trigonal IrTeF [P3m1, trigonal]
functional: r²SCAN+D3(BJ)
elastic constant C13: 38.23 GPa
elastic constant C33: 50.91 GPa
elastic constant C44: 22.90 GPa
Poisson's ratio (Hill average): 0.289

rhombohedral BeZn3S2Se2 [R3m, rhombohedral]
functional: PBEsol
elastic constant C13: 43.19 GPa
elastic constant C33: 146.5 GPa
elastic constant C44: 30.59 GPa
Poisson's ratio (Hill average): 0.296
longitudinal speed of sound in a polycrystal: 5.170 km/s
transverse speed of sound in a polycrystal: 2.783 km/s

tetragonal Co-Ni compound CoNi3 [I4/mmm, tetragonal]
functional: r2SCAN
elastic constant C13: 171.3 GPa
elastic constant C33: 298.9 GPa
elastic constant C44: 148.3 GPa
largest spin moment on one atom: 1.984 μB
Poisson's ratio (Hill average): 0.291
longitudinal speed of sound in a polycrystal: 6.237 km/s
experiment: CoNi3 (alloy, Fm-3m): ordered moment 1.9 μB (for Co, neutron diffuse scattering)

tetragonal CeRuSbO [P4/nmm, tetragonal], on the lattice of CeRuAsO
functional: r2SCAN
elastic constant C13: 110.9 GPa
elastic constant C33: 115.4 GPa
elastic constant C44: 82.35 GPa
largest spin moment on one atom: 0.664 μB
Poisson's ratio (Hill average): 0.303
longitudinal speed of sound in a polycrystal: 4.757 km/s